DFT results

rev-vdW-DF2 run on Ba₂Pd₃Ga₄Sn (C222) finished: average DOS within approximately ±0.4 eV of the Fermi level = 0.545 states/eV per atom
PBEsol+SOC run on (001) HoTiGe surface (P4/nmm), 7.6 Å thick layer finished: net magnetization = 1.0 μB per atom
DFT-HSE06 run on (110) Nb₅V surface (C2/m), 9.2 Å thick layer (remark: doubtful: it includes the strain energy of another functional's geometry) finished: E_surf = 2.5 J/m²
WC run on tetragonal CsAgCl₂, neutral Cuᵢ, cell size N_atoms = 32 (remark: doubtful) finished: total spin moment ms of the cell = 0.002 μB, largest local spin magnetic moment μ_spin = 0.000 μB
DFT-r2SCAN run on (100) K₃F₂Br surface (Immm), 6.4 Å thick layer finished: calculated minimum vertical band gap = 3.945 eV
DFT-r2SCAN run on Ag₃GeS₄ (I4̄2m), P(S), site fraction 1/16 finished: average DOS within approximately ±0.4 eV of the Fermi level = 0.508 states/eV per atom
optB88-vdW run on SrP₂ (P2₁/c), Pb(P) (site 1 of 3), site fraction 1/24 finished: calculated largest energy gap near the Fermi level = 0.503 eV, calculated energy gap between occupied and unoccupied states = 0.000 eV [measured: undoped SrP2 (P21/c): band gap 1.3 eV (UV-vis spectroscopy)]
PBEsol+DMFT run on thortveitite-type zinc pyrovanadate, Co(V), x_Co = 16.7% finished: largest local d moment surviving at long times in the paramagnet = 0.184 μB, largest equal-time local magnetic moment of any d shell = 1.452 μB
DFT-HSE06 run on La₂AgAl₇ (P4mm), neutral V(La) (next to 16 Al), cell size N_atoms = 40 finished: average DOS within approximately ±0.4 eV of the Fermi level = 0.260 states/eV per atom
DD-r2SCANH run on ordered InCl₀.₂₅I₀.₇₅ (Cmmm), Zn(In) (next to 1 Cl and 5 I), site fraction 1/16 finished: total spin moment ms of the cell = 1 μB, largest local spin magnetic moment μ_spin = 0.429 μB
HSEsol run on barium metaniobate (Pbam) finished: CBM effective mass = 0.87 m₀
HSE06+D3(BJ) run on VSnS₂Se₂ (Pm) finished: average DOS within approximately ±0.4 eV of the Fermi level = 0.232 states/eV per atom, spin polarization near the Fermi level = 38.13 %, largest local spin magnetic moment μ_spin = 1.667 μB
SevenNet-0 (machine-learned potential) run on RuAgBi2O6 (R3), neutral Bi vacancy (site 2 of 2), 30-atom cell, from the pure elements finished: ΔEf = 3.3 eV
DFT-PBEsol run on ordered In₀.₅Ga₀.₅Se₀.₇₅Te₀.₂₅, neutral V(Se) (site 3 of 3) in a sheet, 32-atom supercell, referenced to the pure elements finished: ΔEf = 2.0 eV
BEEF-vdW run on CsAgSnCl₆ (P312), neutral Xeᵢ, 27-atom supercell, referenced to the pure elements (remark: doubtful: it includes the strain energy of another functional's geometry) finished: ΔEf = 0.4 eV
vdW-DF-cx run on (100) Ca₂PdH₄ surface (I4/mmm), 3.5 Å thick layer finished: E_vac − E_CBM = 2.9 eV
BEEF-vdW run on AuCu₃Al₂ (I4₁/amd) finished: average DOS within approximately ±0.4 eV of the Fermi level = 0.230 states/eV per atom
DFT-PBEsol run on Sc₄As₃S (Cmmm) finished: average volume per atom = 19 Å^3/atom
DFT-PBEsol run on AgInSn (P2/m), neutral In(Sn), 24-atom supercell, referenced to the pure elements finished: ΔEf = 0.0 eV
DFT-HSE06 run on ZrVO₄ (P2/c), neutral Va(Zr), 24-atom supercell, referenced to the pure elements (remark: doubtful: it includes the strain energy of another functional's geometry) finished: ΔEf = 10.8 eV
DFT-r2SCAN run on BaMg2Au (Cmcm), (001) surface, 16.8 Å film finished: work function Φ = 3.2 eV
MN15-L run on RhPt₃ (Pm3̄m) finished: average DOS within approximately ±0.4 eV of the Fermi level = 1.502 states/eV per atom
DFT-PBEsol run on (0001) ordered W₀.₆Mo₀.₄ surface (R3̄m), 9.1 Å thick layer finished: average DOS within approximately ±0.2 eV of the Fermi level = 0.682 states/eV per atom
DFT-PBEsol run on InSnBi (F4̄3m), Mg(In), site fraction 1/8 finished: substitution energy = -0.1 eV